Calculated properties

| formula | space group | case | theory | remark | incompressibility [GPa] | observed |
|---|---|---|---|---|---|---|
| CoPtNi2 | C2/m | - | PET-OMat-S (machine-learned potential) | - | 179 | - |
| NiAl5 | P4/mmm, #123 | - | DFT (PBE) | - | 96 | - |
| GaLuO3 | R3c | - | MACE-MPA-0+D3(BJ) (machine-learned potential) | - | 159 | - |
| CdZnTe2 | P3m1, #156 | - | Stillinger-Weber (force field) | - | 48 | - |
| Ti2VWSi8 | C222, #21 | - | PET-MAD-S 1.6 (machine-learned potential) | - | 160 | - |
| BaCaHf2O6 | Fm-3m, #225 | - | SevenNet-0 (machine-learned potential) | - | 166 | - |
| Mg2SnSiSb4 | I-4, #82 | - | SevenNet-0 (machine-learned potential) | - | 40 | - |
| CoNi4Cu5 | P-6m2, #187 | - | EAM (force field) | - | 129 | - |
| vacancy-ordered double perovskite Cs2MoCl6 | Fm-3m | - | DFT (PBE) | - | 9 | - |
| Sn2Si3C2Ge3 | R3m, #160 | - | SevenNet-l3i5 (machine-learned potential) | doubtful: it relaxed to a cell whose proportions differ from the given one's by over 8% | 65 | - |
| rock-salt germanium telluride | - | - | DFT (PBEsol) | - | 57 | GeTe (R3m): bulk modulus 35 GPa (synchrotron powder XRD in a diamond anvil cell) |
| HfTaSi2 | P4/mmm | - | MACE-MPA-0 (machine-learned potential) | - | 130 | - |
| V6CuNi | Pm-3, #200 | - | DFT (PBE) | - | 189 | - |
| Ba3SeTe2 | P-6m2, #187 | on the lattice of Pb3SeTe2 | MACE-MPA-0 (machine-learned potential) | - | 71 | - |
| K5Sr2Bi3 | I4/mmm | - | PET-OMat-S (machine-learned potential) | - | 14 | - |
| BaGeO3 | P63mc | - | rigid-ion Morse (force field) | doubtful | 77 | - |
| Sr2TiNbO6 | P4/mmm, #123 | - | SevenNet-l3i5 (machine-learned potential) | - | 163 | - |
| HfZrN2 | P4/nmm, #129 | - | MACE-MPA-0 (machine-learned potential) | - | 264 | - |
| rock-salt indium nitride | - | - | DFT (PBE) | - | 154 | bulk modulus 163 GPa (rock-salt, high-pressure phase, zero-pressure value, energy-dispersive XRD) |
| PtNi3GeSi3 | Pm, #6 | - | MACE-MPA-0 (machine-learned potential) | - | 159 | - |
| In4TeSeS2 | P3m1, #156 | - | PBE+D3(BJ) | - | 27 | - |
| scheelite sodium perrhenate | - | - | DFT (PBE) | - | 23 | - |
| VMnFe4 | P-6m2, #187 | - | MACE-MPA-0 (machine-learned potential) | - | 122 | - |
| Ga3ScO6 | R3, #146 | on the lattice of Ga3AlO6 | MACE-MPA-0 (machine-learned potential) | - | 269 | - |